Calculated properties

Rb2SbBr6(111) surface in Fm-3m, 6.1-Å-thick slab / DFT-PBEsol / density of states within about 0.2 eV of the Fermi level: 0.326 states/eV per atom
L10 NiFe in P4/mmm, (110) surface, 5.2 Å film / DFT-PBEsol / density of states within about 0.2 eV of the Fermi level: 1.036 states/eV per atom / largest spin moment on one atom: 2.940 μB
CoAg2Cu in C2/m / DFT-PBEsol / density of states within about 0.2 eV of the Fermi level: 0.927 states/eV per atom / mean Fermi velocity: 2.824 10⁵ m/s / spin polarisation near the Fermi level: -68.32 % / largest spin moment on one atom: 1.688 μB
WMo2 in Fmmm / rev-vdW-DF2 / density of states within about 0.2 eV of the Fermi level: 0.587 states/eV per atom / mean Fermi velocity: 7.372 10⁵ m/s
Ca6AuMg in C2/m / DFT-PBE / density of states within about 0.2 eV of the Fermi level: 1.152 states/eV per atom
PtSn4(001) surface in Ccce, 6.4-Å-thick slab / DFT-r2SCAN / density of states within about 0.2 eV of the Fermi level: 0.462 states/eV per atom
IrNiSi2, (010) film, about 12 Å thick (on the ordered crystal's own axes), with Pt for the outermost Ir / DFT-PBE / density of states within about 0.2 eV of the Fermi level: 0.421 states/eV per atom
YSb, slab model of the (001) surface, approx. thickness 9 Å, Sc instead of the outermost Y / DFT (LDA) (remark: doubtful) / density of states within about 0.2 eV of the Fermi level: 0.161 states/eV per atom
ZrNiAl(10-10) surface in P-62m, 11.9-Å-thick slab / DFT-PBE / density of states within about 0.2 eV of the Fermi level: 0.718 states/eV per atom
ordered Ga0.5Al0.5(10-10) surface in R-3m, 10.1-Å-thick slab / rSCAN (remark: doubtful) / density of states within about 0.2 eV of the Fermi level: 0.318 states/eV per atom
Zr, slab model of the (0001) surface, with a thickness of about 8 Å / PBE+SOC / density of states within about 0.2 eV of the Fermi level: 1.367 states/eV per atom
Ni / DFT-PBEsol / density of states within about 0.2 eV of the Fermi level: 1.639 states/eV per atom / mean Fermi velocity: 2.886 10⁵ m/s / spin polarisation near the Fermi level: -79.87 % / largest spin moment on one atom: 0.709 μB [experiment: ordered moment 0.62 μB (for Ni, neutron scattering)]